orthorhombic In<sub>2</sub>Ga<sub>6</sub>AsPBi<sub>6</sub> (Imm2) by DFT (PBEsol) → mixing energy relative to InGa<sub>3</sub>AsBi<sub>3</sub> and InGa<sub>3</sub>PBi<sub>3</sub> in the Amm2 structure 0.269 meV/atom
rhombohedral Mn<sub>3</sub>FeS<sub>6</sub> (R-3) by BEEF-vdW → D(E) averaged from about 0.4 eV below to about 0.4 eV above E<sub>F</sub> 0.598 states/eV per atom, degree of spin polarisation around E<sub>F</sub> -21.70 %, maximum site-projected spin moment 2.566 μB
tetragonal FeCo<sub>2</sub>Ga (P4/mmm) by r2SCAN meta-GGA → length of lattice vector a 3.984 Å, c lattice constant 2.893 Å
tetragonal Cr<sub>5</sub>MoGe<sub>2</sub> (P-4m2) by r2SCAN meta-GGA → mass per unit volume 8.433 g cm⁻³, average nearest-neighbor distance 2.347 Å, length of lattice vector a 4.596 Å, c lattice constant 4.673 Å, mean interatomic distance between chromium and its 14 nearest neighbouring atoms 2.685 Å, mean interatomic distance between molybdenum and its 14 nearest neighbouring atoms 2.692 Å
monoclinic Cd<sub>2</sub>ZnS<sub>2</sub>Se (Cm), neutral Se vacancy defect (VSe) (site 2 of 2), 24-site supercell by B1WC → calculated largest eigenvalue gap in the neighborhood of the Fermi level 2.183 eV, calculated gap between the highest occupied and lowest unoccupied levels 2.183 eV
K2PdH6 (Fm-3m) by DFT (PBEsol) → average volume per atom 14.6 Å³/atom
body-centered tetragonal gallium by DFT (PBEsol) → average volume per atom 17.7 Å³/atom [experiment: Ga (Cmcm): volume 18.63 Å³/atom (220 K, diffraction)]
hexagonal V<sub>2</sub>NAs(11-20) slab (P6<sub>3</sub>/mmc), 7.6-Å-thick slab by HSE06 hybrid DFT (remark: doubtful: it includes the strain energy of another functional's geometry) → γ<sub>surf</sub> 1.42 J/m2
NiCu3Ru5 (Imm2) by r2SCAN meta-GGA → mean interatomic distance between ruthenium and its 12 nearest neighbouring atoms 2.616 Å
YTaN2 (P63/mmc), La substituting for Y, 1 in 8 by DFT (PBEsol) → substitution energy E<sub>sub</sub> 1.52 eV
Co35Sb (P-6m2) by PBEsol+DMFT → long-time d-shell moment in the paramagnet (maximum over sites) 0.755 μB, highest instantaneous on-site magnetic moment of the d electrons 1.623 μB
cubic lanthanum polonide (Fm-3m), neutral Po vacancy defect (VPo), 32-atom supercell, Po-rich conditions by PET-MAD-S 1.6 (machine-learned potential) → formation energy E<sub>f</sub> 3.81 eV